DFT results

Q: What does PBEsol+D3 give for ZnIn2S2Se2 (space group P1, triclinic) (at 2 GPa)?
A: The atomic volume is 22.9 Å3/atom.

Q: What does r²SCAN give for tetragonal silver gallium sulfide (+0.75% uniaxial strain along [001])?
A: The atomic volume is 21.6 Å3/atom.
As measured, unstrained AgGaS2 (I-42d) has a volume of 21.15 Å³/atom (diffraction).

Task: estimate the GGA-PBEsol result for Mg3Au4Al (space group P4/mmm, tetragonal).
Answer: atomic volume 16.9 Å3/atom

Q: What does vdW-DF3-opt1 give for PdSe2Br6 (space group P-1) (at 4 GPa)?
A: The atomic volume is 24.8 Å3/atom.

Task: estimate the GGA-PBEsol result for CdHgSTe (space group Cm).
Answer: atomic volume 29.4 Å3/atom

Q: What does MACE-MPA-0 (machine-learned potential) give for Fe3CoSn8 (space group P422)?
A: The atomic volume is 19.0 Å3/atom.

Task: estimate the SevenNet-0 (machine-learned potential) result for Au4Al3 (space group I4/mmm, tetragonal).
Answer: atomic volume 17.1 Å3/atom

Task: estimate the rVV10 result for WCl6 (space group R-3) (at 8 GPa).
Answer: atomic volume 20.2 Å3/atom
In experiments on WCl6 (R-3) at ambient pressure, the volume is 25.50 Å³/atom (diffraction).